First-principles data

## Ti4TaAg3Al2 (space group P4mm)
DFT-r2SCAN results
cell volume per atom: 17 A^3/atom

## Zr2Pd (space group Fmmm)
DFT-PBEsol results
cell volume per atom: 19 A^3/atom
measured: Zr2Pd (I4/mmm): volume = 19.87 Å³/atom (diffraction)

## beta-magnesium silicide, +2% biaxial strain in the (110) plane
SevenNet-0+D3(BJ) (machine-learned potential) results
cell volume per atom: 21 A^3/atom
measured: unstrained Mg2Si (Fm-3m): volume = 21.22 Å³/atom (diffraction)

## Li2TlAsI6 (space group R-3), +2% uniaxial strain along [0001]
DFT-PBEsol results
cell volume per atom: 36 A^3/atom

## Ge (space group P43212)
DFT-r2SCAN results
cell volume per atom: 21 A^3/atom
measured: volume = 20.45 Å³/atom (diffraction)

## rhombohedral CsAsTe2 (space group R3m)
DFT-PBEsol results
cell volume per atom: 34 A^3/atom

## 4H-SiC (space group P63mc), -1.5% biaxial strain in the (11-20) plane
DFT-PBEsol results
cell volume per atom: 10 A^3/atom
measured: unstrained SiC (R3m): volume = 10.33 Å³/atom (diffraction)

## orthorhombic Zr3Zn (space group Pmmm)
PET-OMat-S (machine-learned potential) results
cell volume per atom: 21 A^3/atom

## γ-tungsten trioxide, -1% uniaxial strain along [100]
PET-OMat-S (machine-learned potential) results
cell volume per atom: 14 A^3/atom
measured: unstrained WO3 (P21/c): volume = 13.24 Å³/atom (diffraction)

## tetragonal HfPt2Au (space group I4/mmm)
DFT-r2SCAN results
cell volume per atom: 17 A^3/atom

## cubic nickel disilicide (space group Fm-3m), -2.25% biaxial strain in the (110) plane
CHGNet 0.3.0 (machine-learned potential) results
cell volume per atom: 13 A^3/atom
measured: unstrained NiSi2 (Fm-3m): volume = 13.17 Å³/atom (diffraction)

## tetragonal SrNi2B2N (space group I4/mmm)
DFT-r2SCAN results
cell volume per atom: 11 A^3/atom

## tetragonal cadmium thioaluminate (space group P-42m)
MACE-MPA-0 (machine-learned potential) results
cell volume per atom: 23 A^3/atom
measured: CdAl2S4 (I-4): volume = 22.82 Å³/atom (diffraction)

## hexagonal Ba2PdCuP2 (space group P-6m2)
r2SCAN-L results
cell volume per atom: 24 A^3/atom

## orthorhombic tungsten trisulfide (space group Imma)
SCAN+rVV10 results
cell volume per atom: 19 A^3/atom

## C16 NiZr2 (space group I4/mcm)
DFT-PBEsol results
cell volume per atom: 18 A^3/atom
measured: volume = 18.32 Å³/atom (diffraction)

## monoclinic PdAu4Sn (space group C2/m)
DFT-HSE06 results
cell volume per atom: 18 A^3/atom

## rhombohedral MgCd2ZnTe4 (space group R3m)
DFT (LDA) results
cell volume per atom: 32 A^3/atom

## Cs2HfF6 (space group P-3m1)
DFT-PBEsol results
cell volume per atom: 19 A^3/atom
measured: volume = 19.65 Å³/atom (diffraction)

## tetragonal Hf2GaSb3 (space group P-4m2)
mBEEF results
cell volume per atom: 21 A^3/atom

## orthorhombic TaVSn (space group Imma)
DFT-HSE06 results
cell volume per atom: 17 A^3/atom

## monoclinic RbKTl2Br4 (space group P2/m)
DFT-r2SCAN results
cell volume per atom: 38 A^3/atom

## chalcopyrite magnesium germanium phosphide
DFT-r2SCAN results
cell volume per atom: 22 A^3/atom

## trigonal MgPb7SSe7 (space group P3m1)
PET-MAD-S 1.6 (machine-learned potential) results
cell volume per atom: 34 A^3/atom